Calculated properties

| compound | space group | functional | result | experiment |
|---|---|---|---|---|
| Ca2La2IrRu3Sn4 | Fmm2 | r2SCAN meta-GGA | ρ_calc 7.529 g/cm^3; average distance from each atom to its closest neighbor 2.811 angstrom; lattice constant a 9.119 angstrom; lattice parameter b 9.141 angstrom; unit cell dimension c 14.06 angstrom; mean interatomic distance between ruthenium and its 4 nearest neighbouring atoms 2.685 angstrom | - |
| monoclinic Au2HgSiS2Se2 | C2 | r2SCAN meta-GGA | ρ_calc 6.785 g/cm^3; average distance from each atom to its closest neighbor 2.282 angstrom; lattice constant a 12.13 angstrom; lattice parameter b 5.989 angstrom; unit cell dimension c 6.454 angstrom; conventional unit cell angle β 118.2 degrees | - |
| tetragonal Pb2HfSe4 | I4/mmm | r2SCAN meta-GGA | ρ_calc 7.434 g/cm^3; average distance from each atom to its closest neighbor 2.675 angstrom; lattice constant a 5.136 angstrom; unit cell dimension c 15.39 angstrom; Pb-site bond length averaged over the 9 nearest neighbours 3.443 angstrom | - |
| triclinic PtSe2Cl6 | P-1 | rVV10 | ρ_calc 3.915 g/cm^3; average distance from each atom to its closest neighbor 2.263 angstrom; lattice constant a 4.959 angstrom; lattice parameter b 6.135 angstrom; unit cell dimension c 8.275 angstrom; average distance from the Cl site to the atoms in its nearest-neighbour shell 2.268 angstrom | - |
| orthorhombic TiPdGe | Pnma | r2SCAN meta-GGA | ρ_calc 8.105 g/cm^3; average distance from each atom to its closest neighbor 2.524 angstrom; lattice constant a 6.402 angstrom; lattice parameter b 3.845 angstrom; unit cell dimension c 7.555 angstrom; Pd-site bond length averaged over the 12 nearest neighbours 2.797 angstrom | a = 6.371, b = 3.857, c = 7.537 Å (X-ray diffraction, on the paper's own axes) |
| Ga5PAs2Sb2 | Imm2 | HSE06 hybrid DFT | ρ_calc 5.200 g/cm^3; average distance from each atom to its closest neighbor 2.494 angstrom; lattice constant a 4.115 angstrom; lattice parameter b 4.116 angstrom; unit cell dimension c 29.14 angstrom; Ga-site bond length averaged over the 4 nearest neighbours 2.523 angstrom | - |
| TiRh7 | Fm-3m | r2SCAN meta-GGA | ρ_calc 11.55 g/cm^3; average distance from each atom to its closest neighbor 2.693 angstrom; lattice constant a 7.617 angstrom; Rh-site bond length averaged over the 12 nearest neighbours 2.693 angstrom | - |
| tetragonal Mn2GeTe4 | I-42m | DFT (PBEsol) | ρ_calc 5.551 g/cm^3; average distance from each atom to its closest neighbor 2.626 angstrom; lattice constant a 5.884 angstrom; unit cell dimension c 11.97 angstrom; Te-site bond length averaged over the 3 nearest neighbours 2.627 angstrom | - |
| monoclinic Lu2Se3 | P21/m | r2SCAN meta-GGA | ρ_calc 7.823 g/cm^3; average distance from each atom to its closest neighbor 2.748 angstrom; lattice constant a 7.898 angstrom; lattice parameter b 3.947 angstrom; unit cell dimension c 8.030 angstrom; conventional unit cell angle β 95.57 degrees | - |
| NbLiCu4 | F-43m | r2SCAN meta-GGA | ρ_calc 7.478 g/cm^3; average distance from each atom to its closest neighbor 2.538 angstrom; lattice constant a 6.800 angstrom; Li-site bond length averaged over the 16 nearest neighbours 2.850 angstrom | - |
| tetragonal V2Cu3 | I4/mmm | r2SCAN meta-GGA | ρ_calc 8.005 g/cm^3; average distance from each atom to its closest neighbor 2.528 angstrom; lattice constant a 2.528 angstrom; unit cell dimension c 18.98 angstrom; Cu-site bond length averaged over the 12 nearest neighbours 2.573 angstrom | - |
| monoclinic Rh3CoGa2 | P2/m | r2SCAN meta-GGA | ρ_calc 10.58 g/cm^3; average distance from each atom to its closest neighbor 2.557 angstrom; lattice constant a 4.198 angstrom; lattice parameter b 2.983 angstrom; unit cell dimension c 6.696 angstrom; conventional unit cell angle β 108.3 degrees | - |